First-principles data

Compound; Symmetry; System; lab value; Theory; Remark; Result
Ag2Pt; P-3m1; -; -; r2SCAN; -; density of states within about 0.4 eV of the Fermi level 0.346 states/eV per atom
C2 Cu2 N2 S1 Se1; Pm; superlattice period 3 + 3; -; HSE06; -; formation energy 0.16 eV per atom
Ge1 Nb5 Ru1 Si1; P-4m2; superlattice period 2 + 2; -; PBEsol; -; "elastic constant C33 419.5 GPa; elastic constant C44 93.30 GPa; Poisson's ratio (Hill average) 0.279; longitudinal speed of sound in a polycrystal 6.385 km/s; transverse speed of sound in a polycrystal 3.535 km/s; elastic Debye temperature 467.7 K"
hcp elemental silver; -; -; Ag (fcc, Fm-3m): shear modulus 28 GPa, Young's modulus 75.8 GPa; HISS; -; "density of states within about 0.4 eV of the Fermi level 0.232 states/eV per atom; shear modulus (Hill average) 27.73 GPa; Young's modulus (Hill average) 75.34 GPa; elastic constant C11 134.2 GPa; elastic constant C12 80.61 GPa; elastic constant C13 55.74 GPa"
molybdenum phosphide; P6_3/mmc; -; MoP (P-6m2): volume 14.35 Å³/atom (diffraction); MACE-MPA-0 (machine-learned potential); -; volume 14.2 Å³ per atom
Hf3GeN; Cmcm; -; -; r2SCAN; -; density of states within about 0.4 eV of the Fermi level 0.382 states/eV per atom
Ag1 Ru1 W2; P4/mmm; -; -; HSEsol; -; density of states within about 0.4 eV of the Fermi level 0.432 states/eV per atom
As2 Bi1 In1; R3m; -; -; r2SCAN; -; density of states within about 0.4 eV of the Fermi level 0.423 states/eV per atom
Co1 Mn1 Ru4 Sb2; P4/mmm; superlattice period 2 + 2; -; v2-sregTM; not the ground state; net magnetic moment 0.75 μB per atom
Ca1 Ge1 Ni2 Si1; P4/nmm; -; -; HSE06; -; volume 15.5 Å³ per atom
Cr2 Nb5 V5; Pmmm; superlattice period 1 + 1; -; AM05; doubtful: it includes the strain energy of another functional's geometry; formation energy 0.09 eV per atom
S2 Sb2 Te1; -; two-dimensional (2D) nanosheet, bilayer, 0° twist, S atop S; -; rev-vdW-DF2; -; electron affinity 5.05 eV